DFT results

When orthorhombic K2SiAs2 (space group Ibam, No. 72) is calculated with DD-r²SCANH with spin-orbit coupling, the calculated energy gap is 2.21 eV.

We ran DFT-r2SCAN on K4ZnBeO4 (space group I222) and found that its calculated energy gap is 3.34 eV.

We ran DD-r²SCANH with spin-orbit coupling on rhombohedral Cs3(PF6)2Br (space group R-3c, No. 167) and found that its calculated energy gap is 8.24 eV.

When rhombohedral TlBiO2 (space group R-3m, No. 166) is calculated with DFT-r2SCAN, the calculated energy gap is 0.00 eV.

We ran DFT-HSE06 on monoclinic Sb2O2(SO4) (space group C2, No. 5) and found that its calculated energy gap is 4.96 eV.

When hexagonal Hf3O (space group P6_3/mmc, No. 194) is calculated with DFT-r2SCAN, the calculated energy gap is 0.00 eV.

When cation-ordered rock-salt lithium orthoniobate is calculated with DFT-r2SCAN, the calculated energy gap is 4.48 eV.

We ran DFT-r2SCAN on tetragonal ThP2 (space group I4mm, No. 107) and found that its calculated energy gap is 0.00 eV.

We ran DD-r²SCANH with spin-orbit coupling on rhombohedral cesium germanium trichloride and found that its calculated energy gap is 3.21 eV.

When orthorhombic KSbO2 (space group Pbcm, No. 57) is calculated with r²SCAN+rVV10, the calculated energy gap is 2.96 eV.

When hexagonal CaCuSb (space group P6_3/mmc, No. 194) is calculated with DFT-HSE06, the calculated energy gap is 0.29 eV.

When half-Heusler HfIrAs is calculated with r²SCAN+rVV10, the calculated energy gap is 0.00 eV.

We ran DFT-HSE06 on orthorhombic hydrocyanic acid (HCN) (space group Imm2, No. 44) and found that its calculated energy gap is 7.89 eV.

We ran GW (G0W0 from r²SCAN) on NaLaSe2 (space group R-3m) and found that its calculated energy gap is 3.44 eV.

We ran DD-r²SCANH with spin-orbit coupling on hexagonal antiperovskite Ba3SbN (space group P6_3/mmc, No. 194) and found that its calculated energy gap is 1.49 eV.

When trigonal CaAlSiH (space group P3m1, No. 156) is calculated with DFT-r2SCAN, the calculated energy gap is 0.64 eV.

We ran DFT-HSE06 on Na3AlP2 (space group Ibam) and found that its calculated energy gap is 2.21 eV.

When Sc2(CN2)3 (space group P6322) is calculated with DFT-r2SCAN, the calculated energy gap is 3.58 eV.

We ran DD-RSH-CAM with spin-orbit coupling on CaMgZnN2 (space group P3m1) and found that its calculated energy gap is 2.75 eV. In experiments on CaMgZnN2 (alloy, P-3m1), the band gap is 2.45 eV (300 K, band-to-band photoluminescence peak).

We ran DFT-HSE06 on CsPaB2O6 (space group Pmn21) and found that its calculated energy gap is 5.25 eV.

We ran DFT-r2SCAN on L12 MgAg3 (space group Pm-3m, No. 221) and found that its calculated energy gap is 0.00 eV.

When orthorhombic ZnGa2As2PH3S (space group Cmc2_1, No. 36) is calculated with DFT-HSE06, the calculated energy gap is 2.35 eV.

When monoclinic CsHfF5 (space group C2/m, No. 12) is calculated with DFT-r2SCAN, the calculated energy gap is 7.41 eV.

When hexagonal sodium hydrogen sulfide (NaSH) (space group P6_3mc, No. 186) is calculated with DD-RSH-CAM, the calculated energy gap is 6.41 eV.